Calculated properties

Compound; Space group; Case; Theory; Volume [Å^3/atom]; observed
L12 zirconium trialuminide; Pm3̄m; -; PET-OMat-S (machine-learned potential); 17.3; ZrAl3 (I4/mmm): volume = 17.34 Å³/atom (diffraction)
bcc lithium; -; -; PET-OMat-S (machine-learned potential); 20.2; volume = 21.61 Å³/atom (293 K, diffraction)
AlNbRu₂; P4/mmm; -; DFT-PBEsol; 14.4; AlNbRu2 (Fm-3m): volume = 14.43 Å³/atom (diffraction)
V (vanadium); Im3̄m; -0.5% biaxial strain in the (001) plane; MEAM (force field); 13.9; unstrained V (Im-3m): volume = 13.85 Å³/atom (diffraction)
delta-TiH2; Fm-3m; -; DFT-PBEsol; 7.0; volume = 7.25 Å³/atom (diffraction)
Al₅RhW₂; P4/mmm; -; DFT-PBE; 15.2; -
LiPO3; R-3c; -; SevenNet-l3i5+D3(BJ) (machine-learned potential); 10.5; LiPO3 (P21/c): volume = 11.91 Å³/atom (diffraction)
Ga3NP2; I-4m2; -0.75% biaxial strain in the (001) plane; PET-OMat-S (machine-learned potential); 17.3; -
Be₂Ta; Fd3̄m; -; AM05; 11.3; -
hexagonal La2O2S; P-3m1; -; PBEsol+D3; 19.1; volume = 19.70 Å³/atom (diffraction)
GaHSiSr; P3m1; +1.2% biaxial strain in the (0001) plane; DFT-PBEsol; 18.3; unstrained GaHSiSr (P3m1): volume = 19.00 Å³/atom (diffraction)
face-centered tetragonal indium; -; -2.4% uniaxial strain along [100]; MACE-MPA-0 (machine-learned potential); 27.1; unstrained In (I4/mmm): volume = 26.14 Å³/atom (diffraction)
wurtzite aluminum nitride; P6₃mc; -; DFT-r2SCAN; 10.4; volume = 10.43 Å³/atom (diffraction)
NiSi₂ (nickel disilicide); Fm3̄m; at 8 GPa; PET-OMAD-S (machine-learned potential); 12.5; NiSi2 (Fm-3m) at ambient pressure: volume = 13.17 Å³/atom (diffraction)
Al₄Pt; I4/mmm; -; PBE+rVV10L; 15.7; -
α-Ta2C; P-3m1; at 3 GPa; DFT-PBEsol; 13.5; Ta2C (P-3m1) at ambient pressure: volume = 13.77 Å³/atom (293 K, diffraction)